Simulation summary

Formula & Symmetry & System & observed & Theory & Remark & Result \\
\hline
C$_2$Ga$_2$Mg & P-6m2, #187 & - & - & r²SCAN & - & theoretical density 4.622 g cm⁻³; a-axis length 3.577 angstrom; Ga-site bond length averaged over the 5 nearest neighbours 2.257 angstrom \\
CoLa$_2$O$_6$Ti & Fm-3m, #225 & - & CoLa2O6Ti (P21/c): ordered moment = 2.88 μB (for Co, 1.5 K, neutron powder diffraction) & TPSS & - & electronic DOS in a window of about ±0.2 eV centered on the Fermi energy 0.511 states/eV per atom; spin polarization ratio near the Fermi energy -78.85 %; maximum spin magnetic moment on a single atom 2.570 Bohr magnetons \\
Al$_2$CSbTl & P4mm, #99 & - & - & rev-vdW-DF2 & - & volume 23 Å³ per atom \\
AlCTa$_2$ MAX phase & P6$_3$/mmc, #194 & - & - & MS2 & - & volume 14 Å³ per atom \\
ordered Cd$_{0.5}$Zn$_{0.5}$O & R3m, #160 & - & - & PBE & - & a-axis length 3.417 angstrom; lattice constant c 17.17 angstrom; theoretical density 6.019 g cm⁻³; mean distance to the closest neighbouring atom 2.043 angstrom; shortest Zn–X distance (X in the first shell) 1.962 angstrom; distance from Zn to its farthest first-shell neighbor 2.063 angstrom \\
Ga$_2$SeTe$_2$ & R-3m, #166 & - & - & LDA & - & enthalpy of formation -0.2 eV per atom \\
Cl$_2$P$_2$TaY & R-3m, #166 & - & - & PET-OMat-S (machine-learned potential) & - & lowest zone-centre optic mode frequency (negative when imaginary) -107.1 cm⁻¹ \\
dicobalt phosphide (Co$_2$P) & Fm-3m, #225 & +2.25% biaxial strain in the (001) plane & unstrained Co2P (Pnma): density = 7.4 g/cm³ (pycnometry) & PBEsol & - & theoretical density 7.236 g cm⁻³; mean distance to the closest neighbouring atom 2.231 angstrom; shortest P–X distance (X in the first shell) 2.231 angstrom; distance from P to its farthest first-shell neighbor 2.231 angstrom; out-of-plane strain ε$_⊥$ for the (001) orientation -1.219 % \\
CoFe & Pm-3m, #221 & on the lattice of BeCo & unstrained CoFe (phase not stated): saturation moment per atom = 2.4 μB (293 K) & r²SCAN & - & magnetic moment per atom 2.2 μB per atom \\
CdCo$_3$O$_4$ & Pm, #6 & - & - & PBEsol & not the ground state & theoretical density 6.137 g cm⁻³; mean distance to the closest neighbouring atom 1.950 angstrom; a-axis length 5.346 angstrom; cell parameter along the b axis 3.193 angstrom; lattice constant c 5.599 angstrom; interaxial angle β in the conventional cell 90.66 degrees \\
ordered MnSe$_{0.25}$Te$_{0.75}$ & P4mm, #99 & - & - & PBE+D3(BJ) & not the ground state & theoretical density 6.968 g cm⁻³; mean distance to the closest neighbouring atom 2.487 angstrom; a-axis length 3.642 angstrom; lattice constant c 12.24 angstrom; Mn-site bond length averaged over the 8 nearest neighbours 2.541 angstrom \\
Cd2SSe & C2/m & +0.75% biaxial strain in the (100) plane & - & PBE & - & calculated E$_g$ 0.3 eV \\